At the GGA-PBEsol level, ZrRuN2 (R-3m) (remark: without LO-TO splitting) shows a maximum zone-center phonon frequency (no LO-TO splitting) of 601 1/cm.

At the MACE-MPA-0+D3(BJ) (machine-learned potential) level, Ag2HgSiTe4 (I-42m) (remark: without LO-TO splitting) shows a maximum zone-center phonon frequency (no LO-TO splitting) of 318 1/cm.

At the r²SCAN level, AlBAs2 (R3m) (remark: without LO-TO splitting) shows a maximum zone-center phonon frequency (no LO-TO splitting) of 637 1/cm.

At the PET-OMAD-S (machine-learned potential) level, Sb2WO6 (Aea2) (remark: without LO-TO splitting) shows a maximum zone-center phonon frequency (no LO-TO splitting) of 982 1/cm. In the lab, Sb2WO6 (P-1) shows a highest zone-centre phonon of 884 cm⁻¹ (nanostructure, 295 K, Raman).

According to MACE-MPA-0 (machine-learned potential), γ-magnesium silver antimonide ((001) plane strained biaxially by +2.4%) (remark: without LO-TO splitting) has a maximum zone-center phonon frequency (no LO-TO splitting) of 161 1/cm.

At the GGA-PBEsol level, ordered PbTe0.25Se0.75 (Pm-3m) (-3.6% uniaxial strain parallel to [111]) (remark: without LO-TO splitting) shows a maximum zone-center phonon frequency (no LO-TO splitting) of 111 1/cm.

According to MACE-MPA-0 (machine-learned potential), Cs2InGaSe4 (I-42m) (remark: without LO-TO splitting) has a maximum zone-center phonon frequency (no LO-TO splitting) of 224 1/cm.

According to SevenNet-l3i5+D3(BJ) (machine-learned potential), ordered Sn0.5Si0.5O2 (P2) (remark: without LO-TO splitting) has a maximum zone-center phonon frequency (no LO-TO splitting) of 1030 1/cm.